crystal  space group  system  theory  result  lab value
Th2AsON  Cmme  -  DFT-HSE06  net magnetic moment μ 0.00 μB per atom  -
Mn2FeSbO6  R3  -  r2SCAN+U  largest local moment 4.16 Bohr magnetons; saturation magnetization 0.51 T; energy by which FM order is favored over the best competing order -95.8 meV per magnetic atom  Mn2FeSbO6 (ilmenite-type, Fe/Sb disordered, R-3): saturation moment per atom 0.435 μB (ceramic, 10 K, SQUID magnetometry)
YbSbO4  P2/c  -  DFT-PBEsol  energy to promote an f electron to empty band states (Hubbard-I limit) 7.1 eV  -
MnH2  Fm-3m  -  r2SCANh  ΔEf 0.01 eV atom⁻¹  -
Cs3As5O9  P31m  -  DFT-r2SCAN  mass density 3.95 g cm⁻³; decomposition energy (negative if stable) -24 meV atom⁻¹; cohesive energy Ec 4.01 eV atom⁻¹  -
GaAl3O6  R3  -  AFQMC on the volume (with the RPA's size correction and r2SCAN's curve)  volume from auxiliary-field quantum Monte Carlo 8.84 Å³/atom; auxiliary-field QMC bulk modulus B 249 GPa  -
Cu2AlBS4  I-4  -  DFT-HSE06  computed minimum direct band gap 2.98 eV  -
Mn3N4  Fd-3m  -  DFT-r2SCAN  mass density 5.33 g cm⁻³; cohesive energy Ec 4.47 eV atom⁻¹; total density of states (TDOS) at EF 0.296 per eV per atom  -
CsCaCl3  I4/mcm  -  DD-RSH-CAM with spin-orbit coupling  computed Eg^dir − Eg (DD-RSH-CAM) 0.00 eV  -
Sm2Zn7  Cmcm  -  DFT-PBE  volume per atom 18.5 Å³/atom  -
TlAuF4  P4/m  -  DFT-r2SCAN  volume per atom 19.8 Å³/atom  -
WNi2Ir  I4/mmm  -  DFT-r2SCAN  computed band-gap energy 0.00 eV  -
Li2AgAsSe4  I-4  -  DFT-r2SCAN  net magnetic moment μ 0.00 μB per atom  -
ZrTeSe  P3m1  -  DFT-HSE06  computed minimum direct band gap 0.97 eV  -
LiFe2F6  P42nm  -  r2SCAN+U  net magnetic moment μ 0.00 μB per atom  -
BiMnF6  P42/m  -  r2SCAN+U+rVV10  largest local moment 3.32 Bohr magnetons; saturation magnetization 0.00 T; energy by which FM order is favored over the best competing order -1 meV per magnetic atom  -
Ba3Au2As2  Immm  -  DFT-PBE  net magnetic moment μ 0.00 μB per atom  -
Co2SbOF5  P-1  -  r2SCAN+U  largest local moment 2.63 Bohr magnetons; saturation magnetization 0.00 T; energy by which FM order is favored over the best competing order -14 meV per magnetic atom  -
Mg2ScRuO6  P1  -  DFT-r2SCAN  net magnetic moment μ 0.00 μB per atom  -
Li2PtO2  Immm  spin-restricted  DFT-r2SCAN  computed minimum direct band gap 2.47 eV  -
Cs5Ni2Au3O10  P1  -  r2SCAN+U  mass density 5.17 g cm⁻³; decomposition energy (negative if stable) 42 meV atom⁻¹  -
Zr2PdAu3Zn2  P-4m2  -  DFT-PBE  volume per atom 17.8 Å³/atom  -
CrAsSe  P213  -  DFT-PBE  computed band-gap energy 0.89 eV  -
LaScIrO6  C2/m  -  DFT-r2SCAN  largest local moment 0.99 Bohr magnetons; saturation magnetization 0.00 T; energy by which FM order is favored over the best competing order -73 meV per magnetic atom  -
rhombohedral CsGeBr3  -  -  rev-vdW-DF2  net magnetic moment μ 0.00 μB per atom  -
TiMnFe  Cmcm  spin-restricted  DFT-r2SCAN  mass density 7.23 g cm⁻³; cohesive energy Ec 4.13 eV atom⁻¹; total density of states (TDOS) at EF 1.452 per eV per atom  -
CsLuTe2  I4/mcm  -  r2SCAN+rVV10  volume per atom 40.9 Å³/atom  -
Mn2Fe(CN)6  P-31m  -  DFT-r2SCAN  volume per atom 13.3 Å³/atom  -
PClF4  Cmcm  -  r2SCAN+D4  mass density 2.39 g cm⁻³; decomposition energy (negative if stable) 27 meV atom⁻¹  -
Li2Mn3CuP3  Pmmn  -  DFT-r2SCAN  ΔEf -0.63 eV atom⁻¹  -
Heusler Co2HfSn  Fm-3m  -  DFT-r2SCAN  largest local moment 1.23 Bohr magnetons; saturation magnetization 0.39 T; modulus of the electron spin polarization P(EF) 100 %; energy by which FM order is favored over the best competing order 126 meV per magnetic atom  saturation moment per atom 0.388 μB (L2_1)
vacancy-ordered double perovskite Cs2PbCl6  -  -  r2SCAN+U  ΔEf -1.60 eV atom⁻¹  -